{"compound": "Li6Ba2SrTe6", "space_group": "R-3", "method": "r²SCAN+rVV10", "E_form [eV atom⁻¹]": -1.53}
{"compound": "KTlAl₂As₄S₁₀", "space_group": "P1", "method": "r2SCAN", "volume [Å³ per atom]": 25.7}
{"compound": "B20 RhSi", "method": "HSE06", "calculated band gap [eV]": 0.00}
{"compound": "ordered CrSe₀.₂₅S₀.₇₅", "space_group": "I4/mmm", "method": "r²SCAN+rVV10", "shear modulus [GPa]": 52, "elastic modulus [GPa]": 132}
{"compound": "CuTaO₃", "space_group": "R3̄", "system": "(0001) surface plane, slab: large", "method": "the study of adsorption in HSE06+D4 (starting from r²SCAN's structures)", "ΔE_ads(CO) at the HSE06-D4 level [eV]": -1.10}
{"compound": "Cs₃Al₂H₃F₆", "space_group": "R3̄c", "method": "r²SCAN+rVV10", "volume [Å³ per atom]": 16.6}
{"compound": "PbYO", "space_group": "P4/nmm", "method": "r2SCAN", "volume [Å³ per atom]": 21.0}
{"compound": "Co4Sb9As3", "space_group": "R-3", "system": "(10-11) surface", "method": "RPBE", "RPBE ΔE_ads(*H) [eV]": 0.09}
{"compound": "CsSc₂PaS₄", "space_group": "P6̄m2", "method": "r2SCAN", "E_form [eV atom⁻¹]": -1.91}
{"compound": "TiO₂", "space_group": "C2/m", "method": "r2SCAN", "volume [Å³ per atom]": 12.8, "measured": "TiO2 (P42/mnm): volume = 10.41 Å³/atom (diffraction)"}
{"compound": "Ba4CrTiS8", "space_group": "Pmc21", "method": "r2SCAN", "E_form [eV atom⁻¹]": -1.94}
{"compound": "trippkeite CuAs₂O₄", "system": "(210) surface plane", "method": "r²SCAN+U", "surface formation energy [J/m2]": 0.21}
{"compound": "L10 PdAu", "space_group": "P4/mmm", "system": "(110) surface plane", "method": "r2SCAN", "WF [eV]": 5.31}
{"compound": "ZrIn", "space_group": "Cmcm", "method": "PBEsol", "shear modulus [GPa]": 42, "elastic modulus [GPa]": 111}
{"compound": "BiMoO4Cl", "space_group": "P21/m", "method": "r²SCAN+D4", "net magnetic moment μ [μ_B/atom]": 0.00}
{"compound": "ZnSbO₃F", "space_group": "Pca2₁", "method": "G0W0@r²SCAN", "calculated fundamental band gap from G₀W₀ [eV]": 2.96}
{"compound": "RbW2O6", "space_group": "Fd-3m", "system": "(110) surface", "method": "r2SCAN", "surface formation energy [J/m2]": 0.69}
{"compound": "VO2Cl", "space_group": "P4/n", "method": "r²SCAN+rVV10", "volume [Å³ per atom]": 17.4}
{"compound": "orthorhombic perovskite CdSnO₃", "system": "(012) surface plane", "method": "r2SCAN", "surface formation energy [J/m2]": 1.42}
{"compound": "shandite-type Co₃Sn₂S₂", "method": "r2SCAN", "compression modulus [GPa]": 113}
{"compound": "Cs₂CuV₂O₈", "space_group": "P2₁", "method": "r²SCAN+U", "compression modulus [GPa]": 22}
{"compound": "Y2MgGeO6", "space_group": "P21/c", "method": "r2SCAN", "volume [Å³ per atom]": 10.9}
{"compound": "Sr₃CuO₂(O₂)₂", "space_group": "P2₁/c", "system": "(100) surface plane", "method": "r²SCAN+U+rVV10", "VBM depth below vacuum [eV]": 4.55}
{"compound": "alpha-Ga₂O₃", "space_group": "R3̄c", "system": "(0001) surface plane", "method": "the study of adsorption in HSE06 (starting from r²SCAN's structures)", "HSE06 adsorption energy of H [eV]": 0.47}